Calculated properties

At the r2SCAN+rVV10 level, monoclinic In₂NpBr₄F₂ (space group C2/m) shows a mean atomic volume of 28 Å³/atom. According to r²SCAN, β-gadolinium molybdate (space group P4̄2₁m) has a mean atomic volume of 17 Å³/atom. Experimentally, Gd2Mo3O12 (C2/c) has a volume of 13.74 Å³/atom (300 K, diffraction). At the r²SCAN level, a random solid solution of Ti₃.₇₅Zr₁.₂₅Ge₃ (space group P6₃/mcm) shows a mean atomic volume of 17 Å³/atom. According to r²SCAN, Zr₂AlC MAX phase (space group P6₃/mmc) has a mean atomic volume of 17 Å³/atom. According to r2SCAN+rVV10, Co2PdNb4Se12 (space group C2/m) has a mean atomic volume of 21 Å³/atom. At the r²SCAN level, a random alloy of CuIn0.25Ga0.75Se2 (space group I-42d) shows a mean atomic volume of 22 Å³/atom. At the r2SCAN+rVV10 level, a random solid solution of Pt₀.₆₁₉Hf₀.₃₈₁Se₂ (space group P3̄m1) shows a mean atomic volume of 23 Å³/atom. According to r²SCAN, orthorhombic YTi₄N₆ (space group Cmcm) has a mean atomic volume of 10 Å³/atom. According to r²SCAN, orthorhombic lithia (space group Pnma) has a mean atomic volume of 8 Å³/atom. Experimentally, Li2O (Fm-3m) has a volume of 8.22 Å³/atom (diffraction). According to r2SCAN+U, a random solid solution of Ni₀.₅Mn₀.₅WO₄ (space group P2/c) has a mean atomic volume of 11 Å³/atom. At the r2SCAN+rVV10 level, MgMnSb2S4Br2 (space group C2/m) shows a mean atomic volume of 23 Å³/atom. At the r2SCAN+rVV10 level, monoclinic C₄H₄O₄Pb (space group P2₁/c) shows a mean atomic volume of 10 Å³/atom. As measured, C4H4O4Pb (P21/c) has a volume of 10.92 Å³/atom (291 K, diffraction).